At the r²SCAN level, As$_2$TeS$_2$ (#34) shows a volume per atom of 28.3 Å^3/atom.
In experiments on PtS (P42/mmc), the density is 10.254 g/cm³ (cooperite, X-ray) and the cohesive energy is 4.83 eV per atom. According to r²SCAN, cooperite (PtS) has a ρ of 10.10 g/cm3, a ΔE vs. competing phases of -124 meV per atom and an E$_{coh}$ per atom of 4.86 eV/atom.
At the r²SCAN+rVV10 level, P$_2$Se$_3$ (#14) shows an incompressibility of 19 GPa.
Experiment gives Ba2NiTeO6 (R-3m) a volume of 13.87 Å³/atom (diffraction). At the r²SCAN+U level, Ba$_2$NiTeO$_6$ (#225) shows a volume per atom of 13.4 Å^3/atom.